Calculations on PbSeSn$_3$Te$_3$ (Amm2) with GGA-PBEsol (remark: doubtful: the cell and its end members may not have kept one structure) yield a formation energy referenced to the Cmmm phases of PbSn$_3$Te$_4$ and PbSn$_3$Se$_4$ of 8.126 meV/atom.
With GGA-PBEsol, we obtain for Ni4LiSb (C2/m) (remark: without LO-TO splitting) an ω$_{max}$(Γ) of 502 cm^-1.
Calculations on K2V2Br5Cl (Amm2) (on the lattice of Rb2V2Br5Cl) with HSE06 yield a largest local magnetic moment (spin contribution) of 2.641 μ_B.
With LDA, we obtain for IrMgMoRu (F$\bar{4}$3m) (same cell size and shape as MgTaRuIr) a lowest optical phonon frequency at Γ (imaginary shown as negative) of 118.8 cm^-1.
Calculations on Sc3VO4Cl4 (Fmm2) with rVV10 (remark: doubtful) yield an electron effective mass of 4.19 m_0.
With r²SCAN, we obtain for O$_6$PbSrTe (P312) (+1.5% shear, axes [0001] and [11$\bar{2}$0]) an average nearest-neighbor distance ⟨d$_{NN}$⟩ of 2.032 Å, a distance from strontium to the closest atom in its first coordination shell of 2.538 Å and a longest center-to-vertex distance in the Sr coordination polyhedron of 2.581 Å.
Calculations on Hf$_2$S$_2$Se$_4$V (P3m1) (same cell size and shape as Hf$_2$ZrS$_2$Se$_4$) with LDA yield a N(E) within ~0.2 eV of E$_F$ of 0.459 states/eV per atom, a spin polarization near E$_F$ of 82.48 % and a largest local magnetic moment (spin contribution) of 1.226 μ_B.
Calculations on FeN (I4/mmm) with SevenNet-l3i5 (machine-learned potential) yield a volume of 9 A^3/atom. In experiments on FeN (F-43m), the volume is 9.99 Å³/atom (diffraction).
Calculations on NbW (R3) with PET-MAD-S 1.6 (machine-learned potential) yield a volume of 17 A^3/atom.
With PET-MAD-S 1.6 (machine-learned potential), we obtain for Al$_2$HfRu (F$\bar{4}$3m) an enthalpy of formation of -0.5 eV/atom.
Calculations on MgPb$_2$SSe$_3$Sn (Pm) with r²SCAN yield a volume of 26 A^3/atom.
With MS-B86bl, we obtain for P$_2$SSe$_3$Zr$_4$ (Pm) (under uniaxial strain of -1.5% in the [100] direction) (remark: doubtful) a N(E) within ~0.2 eV of E$_F$ of 0.331 states/eV per atom.
With GGA-PBEsol, we obtain for AlGe$_2$O$_6$Ta (Pmm2) (remark: doubtful) a harmonic average of the effective mass of holes over crystal directions of 0.691 m_0.
With r2SCAN-L, we obtain for In2Al3P4Sb (Cm) (remark: doubtful: it includes the strain energy of another functional's geometry) an enthalpy of formation of -0.5 eV/atom.
Calculations on CuMg$_3$Pt$_2$ (P4/mmm) with r²SCAN yield a N(E) within ~0.2 eV of E$_F$ of 0.248 states/eV per atom, a direction-averaged ω$_p$ of 6.559 eV, an ω$_p$ (basal plane) of 6.334 eV, a Drude plasma energy ħω_p along the c axis of 6.986 eV, a direction-averaged ρλ of 12.07 10⁻¹⁶ Ω m² and a (ρλ)_ab of 12.54 10⁻¹⁶ Ω m².
Calculations on SrCaF2 (R-3m) with rSCAN (remark: doubtful: it includes the strain energy of another functional's geometry) yield an enthalpy of formation of -3.1 eV/atom.
With SevenNet-l3i5 (machine-learned potential), we obtain for K4Pd2S3O3 (Cm) a volume of 20 A^3/atom.
With r2SCAN+D3(BJ), we obtain for BiLiOSe (P4/nmm) (remark: without LO-TO splitting) an ω$_{max}$(Γ) of 482 cm^-1.
Calculations on PS2 (C2/m) with MGGAC yield a theoretical E$_g$^dir of 2.122 eV.
Calculations on CrMn2Pt (P4/mmm) with PBEsol+SOC (remark: doubtful) yield a net spin moment of 0.5 μB per atom.
Calculations on CHfNV (P$\bar{6}$m2) (same cell size and shape as HfNbCN) with r²SCAN yield an average nearest-neighbor distance ⟨d$_{NN}$⟩ of 2.213 Å and a ⟨d⟩ from the V site to its 6 NNs of 2.191 Å.
Calculations on AgNaSe (F$\bar{4}$3m) with WC yield an enthalpy of formation of -0.5 eV/atom.
Calculations on IrSeSi (P2$_1$/c) with r²SCAN yield a lowest optical phonon frequency at Γ (imaginary shown as negative) of 108.6 cm^-1, an isotropic average of the lattice thermal conductivity tensor at 300 K of 24.60 W/m·K and an isotopically pure lattice thermal conductivity κ$_{pure}$ at 300 K, averaged over x, y and z of 25.22 W/m·K.
With EAM (force field), we obtain for Ta2Ag (P4/nmm) (remark: doubtful: it relaxed to a cell whose proportions differ from the given one's by over 8%) a compression modulus of 147 GPa.
Calculations on TaMoB2 (Amm2) with r2SCAN+SOC yield a volume of 11 A^3/atom.
With TPSS, we obtain for PdPt2Sb2 (R-3m) (remark: doubtful: it includes the strain energy of another functional's geometry) an enthalpy of formation of -0.3 eV/atom.
Calculations on Al$_4$Co$_5$Mo$_2$Ni (I4/mmm) with GGA-PBEsol yield a compression modulus of 218 GPa.
With GGA-PBEsol, we obtain for Au$_4$KP$_2$Rb (I$\bar{4}$) a stiffness matrix element C13 of 42.69 GPa, a stiffness matrix element C33 of 119.5 GPa, a stiffness matrix element C44 of 3.00 GPa, a Poisson's ratio (Hill) of 0.430, a longitudinal wave velocity of the polycrystalline aggregate of 2.485 km/s and a polycrystalline shear wave velocity of 0.871 km/s.
With r²SCAN, we obtain for BBiCa$_3$O$_3$ (P6$_3$/mmc) a volume of 19 A^3/atom.
Calculations on Al$_4$Cl$_4$SSe$_3$ (P1) with MACE-MPA-0+D3(BJ) (machine-learned potential) yield a compression modulus of 19 GPa.
With r²SCAN, we obtain for FeGa (Cmcm) (remark: not the ground state; without LO-TO splitting) an ω$_{max}$(Γ) of 280 cm^-1.
With HSE06, we obtain for InNi$_3$ (Pm$\bar{3}$m) a lowest optical phonon frequency at Γ (imaginary shown as negative) of 147.3 cm^-1.